1. Be12C3N4 [R3]: r2SCAN meta-GGA mean atomic volume 6.8 A^3/atom
2. Y2HgS4 [Fd-3m]: r2SCAN meta-GGA crystallographic density D_x 4.70 g cm⁻³, decomposition energy ΔE_d (compound minus competing phases) 16 meV atom⁻¹, atomization energy per atom 4.70 eV/atom
3. chromium ditelluride [Pnnm]: r2SCAN meta-GGA crystallographic density D_x 6.67 g cm⁻³, decomposition energy ΔE_d (compound minus competing phases) 37 meV atom⁻¹, atomization energy per atom 3.02 eV/atom, DOS at the Fermi level 0.39 per eV per atom
4. LiSn [R-3m]: r2SCAN meta-GGA mean atomic volume 20.3 A^3/atom [experiment: LiSn (P2/m): volume = 20.53 Å³/atom (diffraction)]
5. Mn3As2 [P42/mcm]: r2SCAN meta-GGA mean atomic volume 20.4 A^3/atom
6. cobalt difluoride [C2/m]: r2SCAN+U magnetic moment per atom 0.00 μB/atom
7. Fe3Al2B2 [Cmmm]: r2SCAN meta-GGA (remark: the magnetic order is undecided) maximum local magnetic moment 1.78 Bohr magnetons, saturation magnetization 0.00 T, absolute DOS spin polarization at E_F 0.0 %, energy by which FM order is favored over the best competing order -1 meV per magnetic atom
8. HfMoP [P-62m]: r2SCAN meta-GGA magnetic moment per atom 0.00 μB/atom
9. NaAgPb2 [Cmcm]: r2SCAN meta-GGA magnetic moment per atom 0.00 μB/atom
10. iodine [I4/mmm]: DFT (PBE) enthalpy of formation 0.10 eV/atom
11. CrF3Na perovskite [P-1]: r2SCAN+U mean atomic volume 12.7 A^3/atom
12. Si3Ta4U [I4/mcm]: DFT (PBE) magnetic moment per atom 0.00 μB/atom
13. schafarzikite-type NiO4Sb2: r2SCAN meta-GGA enthalpy of formation -1.36 eV/atom
14. CeHgLiMg [F-43m]: r2SCAN meta-GGA maximum local magnetic moment 1.07 Bohr magnetons, saturation magnetization 0.00 T, absolute DOS spin polarization at E_F 0.0 %, energy by which FM order is favored over the best competing order -51.5 meV per magnetic atom
15. Nd2O6S [C2/c]: r2SCAN+rVV10 modulus of rigidity (G) 51 GPa, elastic modulus 134 GPa
16. monoclinic wolframite scandium niobate: HSE06 hybrid DFT calculated band-gap energy 5.13 eV [experiment: optical gap = 4.8 eV (from a fit with excitons, not a Tauc plot, at room temperature, by diffuse reflectance, on a powder)]
17. Ir3Re [Pm-3m]: DFT (PBE) modulus of rigidity (G) 226 GPa, elastic modulus 560 GPa
18. O3Sn2Th2Ti2 [I4/mmm]: HSE06 hybrid DFT calculated band-gap energy 0.00 eV
19. CoSbOF5 [P2/c]: r2SCAN+U calculated band-gap energy 2.09 eV
20. rubidium tetrafluoroaluminate [Pmmn]: r2SCAN meta-GGA mean atomic volume 13.6 A^3/atom [experiment: volume = 13.63 Å³/atom (diffraction)]
21. LiO4Os [C2/m]: r2SCAN meta-GGA magnetic moment per atom 0.00 μB/atom
22. BeMnO4Pb [Pnma]: r2SCAN+U mean atomic volume 11.8 A^3/atom
23. CuDyGe2 [Cmcm]: r2SCAN meta-GGA crystallographic density D_x 8.47 g cm⁻³, decomposition energy ΔE_d (compound minus competing phases) 49 meV atom⁻¹, DOS at the Fermi level 0.20 per eV per atom
24. VO2 [C2/m]: DFT (PBE) mean atomic volume 17.1 A^3/atom [experiment: VO2 (P21/c): volume = 9.84 Å³/atom (diffraction)]